DFT results

DD-RSH-CAM gives a neutral Sn-on-Se antisite (next to 3 Ca, 1 Mn and 2 Sn) in Ca2MnSnSe4 (P2/m) (32-atom cell) (remark: doubtful: the run may have ended in a false, metastable or unconverged electronic or spin state) a calculated widest DOS gap near the Fermi level EF of 0.789 eV and a total magnetic moment per cell of 18 μ_B.

DFT-HSE06 gives Ta substituting for Mo (site 1 of 2) in Gd2Mo3O12 (P-421m) (1 in 6) a calculated widest DOS gap near the Fermi level EF of 4.011 eV, a calculated energy separation between the highest filled and lowest empty states of 0.727 eV, a total magnetic moment per cell of 27 μ_B and a largest local magnetic moment (spin contribution) of 6.844 μ_B.

DFT-HSE06 gives the point defect Cd_Ag (site 1 of 2) in tetragonal ordered AgIn0.5Al0.5Te2 (I-4) (1 of 10 replaced) a calculated widest DOS gap near the Fermi level EF of 1.324 eV and a calculated energy separation between the highest filled and lowest empty states of 0.000 eV.

DFT-HSE06 gives the point defect Sb_In in monoclinic InNbO4 (P2/c) (1 of 4 replaced) a calculated widest DOS gap near the Fermi level EF of 2.618 eV and a calculated energy separation between the highest filled and lowest empty states of 2.618 eV.

DFT-HSE06 gives Cl substituting for Se (site 1 of 2) in Cu2HgSnSSe3 (Cm) (1 in 12) a calculated widest DOS gap near the Fermi level EF of 0.219 eV and a calculated energy separation between the highest filled and lowest empty states of 0.000 eV.

AK13 predicts that NaTlCdTe2 (C2/m) has a calculated widest DOS gap near the Fermi level EF of 1.779 eV and a calculated energy separation between the highest filled and lowest empty states of 1.779 eV.

DSH gives orthorhombic GeF2 (P212121) a calculated widest DOS gap near the Fermi level EF of 6.622 eV and a calculated energy separation between the highest filled and lowest empty states of 6.622 eV.

DFT-HSE06 predicts that the point defect V_Cd⁰ (next to 1 S and 3 Se) in monoclinic Cd3Zn3TeS3Se2 (Cm) (36-atom supercell) has a calculated widest DOS gap near the Fermi level EF of 1.901 eV and a calculated energy separation between the highest filled and lowest empty states of 0.000 eV.

DFT-HSE06 gives a neutral Li vacancy in LiCuIn2S4 (I-4) (40-atom cell) a calculated widest DOS gap near the Fermi level EF of 2.017 eV and a calculated energy separation between the highest filled and lowest empty states of 0.000 eV.

revM06 gives the point defect Se_i⁰ in orthorhombic ordered Sn0.125Ge0.875Se0.875Te0.125 (Pmm2) (32-atom supercell) a calculated widest DOS gap near the Fermi level EF of 1.464 eV and a calculated energy separation between the highest filled and lowest empty states of 1.464 eV.

GW (G₀W₀@HSE06) gives the point defect O_i⁰ in rhombohedral NaRhS2 (R-3m) (28-atom supercell) a calculated widest DOS gap near the Fermi level EF of 2.601 eV and a calculated energy separation between the highest filled and lowest empty states of 2.601 eV.

MGGAC gives Te substituting for Be in zinc-blende BeS (F-43m) (1 in 27) a calculated widest DOS gap near the Fermi level EF of 1.367 eV and a calculated energy separation between the highest filled and lowest empty states of 1.367 eV. When undoped BeS (F-43m) is measured, the band gap is 5.5 eV.

r²SCANh gives 9R perovskite BaSiO3 a calculated widest DOS gap near the Fermi level EF of 5.347 eV and a calculated energy separation between the highest filled and lowest empty states of 5.347 eV.

DFT-HSE06 predicts that the point defect Ag_Mg (site 3 of 3) in rhombohedral Mg5ZnO6 (R3) (1 of 20 replaced) has a calculated widest DOS gap near the Fermi level EF of 2.037 eV, a calculated energy separation between the highest filled and lowest empty states of 1.678 eV, a total magnetic moment per cell of 1 μ_B and a largest local magnetic moment (spin contribution) of 0.434 μ_B.

DFT-HSE06 predicts that the point defect Hf_Zn in cubic ZnO (F-43m) (1 of 16 replaced) (remark: doubtful: the moment doesn't fit the electron count, so bands are partly filled on this k-mesh) has a calculated widest DOS gap near the Fermi level EF of 1.747 eV, a calculated energy separation between the highest filled and lowest empty states of 0.000 eV, a total magnetic moment per cell of 1.25 μ_B and a largest local magnetic moment (spin contribution) of 0.028 μ_B. As measured, undoped ZnO (zinc blende, F-43m) has a band gap of 3.27 eV.

DFT-HSE06 predicts that Zn substituting for B (site 1 of 2) in cadmium pyroborate (P-1) (1 in every 8 substituted) has a calculated widest DOS gap near the Fermi level EF of 2.443 eV, a calculated energy separation between the highest filled and lowest empty states of 1.230 eV, a total magnetic moment per cell of 1 μ_B and a largest local magnetic moment (spin contribution) of 0.347 μ_B.

PBE0 gives orthorhombic ZnSiN2 (Pna21) a calculated widest DOS gap near the Fermi level EF of 5.590 eV and a calculated energy separation between the highest filled and lowest empty states of 5.590 eV.

DD-RSH-CAM gives the point defect As_S (site 3 of 4) in triclinic RbSbS2 (P-1) (1 of 16 replaced) (remark: doubtful) a calculated widest DOS gap near the Fermi level EF of 1.638 eV.

DD-r²SCANH predicts that the point defect Se_Ni in 2H-BaNiO3 (P63/mmc) (1 of 6 replaced) has a calculated widest DOS gap near the Fermi level EF of 2.749 eV, a calculated energy separation between the highest filled and lowest empty states of 2.749 eV, a total magnetic moment per cell of 2 μ_B and a largest local magnetic moment (spin contribution) of 0.932 μ_B.

DFT-HSE06 gives a neutral La vacancy in La2CoPtO6 (P21/c) (40-atom cell) a calculated widest DOS gap near the Fermi level EF of 1.028 eV, a calculated energy separation between the highest filled and lowest empty states of 1.028 eV, a total magnetic moment per cell of 15 μ_B and a largest local magnetic moment (spin contribution) of 3.090 μ_B.

DD-PBE0 predicts that the point defect V_Cl⁰ in trigonal RbLiTeCl6 (P312) (27-atom supercell) has a calculated widest DOS gap near the Fermi level EF of 3.222 eV, a calculated energy separation between the highest filled and lowest empty states of 3.222 eV, a total magnetic moment per cell of 1 μ_B and a largest local magnetic moment (spin contribution) of 0.543 μ_B.

HSEsol predicts that a neutral Y vacancy in YTaO4 (Pmn21) (24-atom cell) has a calculated widest DOS gap near the Fermi level EF of 2.588 eV, a calculated energy separation between the highest filled and lowest empty states of 2.588 eV, a total magnetic moment per cell of 3 μ_B and a largest local magnetic moment (spin contribution) of 0.743 μ_B. As measured, YTaO4 (phase not stated) has an optical gap of 5.1 eV (undoped, absorption and luminescence spectra).

DFT-HSE06 gives the point defect V_N⁰ (site 1 of 5) in rhombohedral ordered Ga0.4Al0.6N (R3m) (40-atom supercell) (remark: doubtful: the k-mesh, or the interpolation on it, may be too coarse) a calculated widest DOS gap near the Fermi level EF of 2.068 eV, a total magnetic moment per cell of 0.500 μ_B and a largest local magnetic moment (spin contribution) of 0.072 μ_B. As measured, Ga0.4Al0.6N (alloy, wurtzite, P63mc) has a band gap of 4.72 eV (film, 295 K, optical transmission).

DFT-r2SCAN gives ZrTi2N2O3 (C2/m) a calculated widest DOS gap near the Fermi level EF of 2.201 eV and a calculated energy separation between the highest filled and lowest empty states of 2.201 eV.